First-principles data

Ca2TiCrO6 (I4/mmm) / r²SCAN / magnetic moment: 0.0 μB/atom
CaMgF₄ (No. 31) / GGA-PBE / computed band gap: 6.3 eV
MgAlSe₂I (No. 10), [001]–[010] shear strain: +1.8% / PBE+D3(BJ) / energy relative to the unstrained cell: 0.315 meV/atom / shear stress: 0.210 GPa
PtAl₇ (No. 47) / MACE-MPA-0 (machine-learned potential) / bulk modulus: 103 GPa
Sr₂BiTaO₆ (No. 123) / AM05 (remark: doubtful) / density of states within about 0.2 eV of the Fermi level: 0.106 states/eV per atom
HfTiO₄ (No. 115) / GGA-PBE (remark: doubtful: it includes the strain energy of another functional's geometry) / formation energy: -3.2 eV/atom [experiment: HfTiO4 (orthorhombic alpha-PbO2 type, disordered, Pbcn): formation enthalpy = -2034 kJ/mol (powder, 298 K, oxide-melt solution calorimetry with tabulated oxide enthalpies)]
MoTe₂, two-dimensional (2D) nanosheet, uniaxial strain of -0.8% in the sheet plane, transverse to the shortest primitive vector / DFT-LDA (remark: without LO-TO splitting) / highest zone-center phonon: 296 cm-1
CSiO4 (Cmmm) / GGA-PBE / density: 3.488 g/cm³ / mean distance to the nearest neighbour: 1.619 Å / lattice constant a: 6.238 Å / lattice constant b: 6.636 Å / lattice constant c: 2.394 Å / mean distance from the C site to its 6 nearest neighbours: 1.766 Å
SrBaZr₂O₆ (No. 123) / GGA-PBE / density: 5.664 g/cm³ / lattice constant a: 4.194 Å
In2Al3As5 (I-4m2) / PET-OMat-S+D3(BJ) (machine-learned potential) / volume: 25 Å³/atom
ScNbMo₂Fe₂ (No. 44), [010] axis strained uniaxially by -0.5% / GGA-PBE / density of states within about 0.2 eV of the Fermi level: 1.082 states/eV per atom / energy relative to the unstrained cell: 0.341 meV/atom / uniaxial stress, positive in tension: -1.035 GPa
ScAl₃O₆ (No. 8), (100)-plane biaxial strain: +1.2% / GGA-PBEsol / volume: 10 Å³/atom
Sn₂GeSiN₄ (No. 26) / PET-OMat-S (machine-learned potential) / formation energy: -0.2 eV/atom
HfVN₂ (No. 123), AFM, alternating (001) planes / GGA-PBEsol / density of states within about 0.4 eV of the Fermi level: 0.666 states/eV per atom / largest spin moment on one atom: 0.919 μB / energy relative to the ferromagnetic start: -6.98 meV per V atom
TiV₂ (No. 227), [111] axis strained uniaxially by -1.5% / r²SCAN / lattice constant a: 7.100 Å / density: 5.561 g/cm³ / mean distance to the nearest neighbour: 2.633 Å / shortest distance from Ti to its first shell of neighbours: 2.918 Å / longest distance from Ti to its first shell of neighbours: 3.094 Å / mean transverse strain: 0.881 %
CdCu2O3 (I-4m2) / GGA-PBE / density of states within about 0.2 eV of the Fermi level: 0.423 states/eV per atom / spin polarisation near the Fermi level: -41.95 % / largest spin moment on one atom: 0.576 μB
Co3CuTe4 (P2/m) / MACE-MPA-0 (machine-learned potential) / shear modulus (Hill average): 33.10 GPa / Young's modulus (Hill average): 87.99 GPa / Poisson's ratio (Hill average): 0.329 / longitudinal speed of sound in a polycrystal: 3.948 km/s / transverse speed of sound in a polycrystal: 1.993 km/s / elastic Debye temperature: 250.6 K
Mn₃AlSi (No. 221), pressure: 10 GPa / GGA-PBE (remark: doubtful) / density of states within about 0.2 eV of the Fermi level: 0.983 states/eV per atom
Li₂Cr₃TeO₈ (No. 166) / revTPSS / magnetic moment: 0.6 μB/atom
Mo6Al7 (R-3m), +1.6% uniaxial strain along [11-20], other dimensions held / EAM (force field) / energy relative to the unstrained cell: 3.434 meV/atom / uniaxial stress, positive in tension: 4.213 GPa
HgCd₂SeTe₂ (No. 44) / PET-MAD-S 1.6+D3(BJ) (machine-learned potential) / shear modulus (Hill average): 10.92 GPa / Young's modulus (Hill average): 30.20 GPa / Poisson's ratio (Hill average): 0.383 / longitudinal speed of sound in a polycrystal: 2.986 km/s / transverse speed of sound in a polycrystal: 1.302 km/s / elastic Debye temperature: 137.0 K
In₂AlGaN₄ (No. 156), [112̄0] axis strained uniaxially by -0.8% / PBE0@PBE / computed smallest direct gap: 2.336 eV
Fe₂S₃ (No. 167), [0001] axis strained uniaxially by -3% / GGA-PBEsol / volume: 13 Å³/atom
PtFeNiAl (No. 216) / GGA-PBE / formation energy: -0.4 eV/atom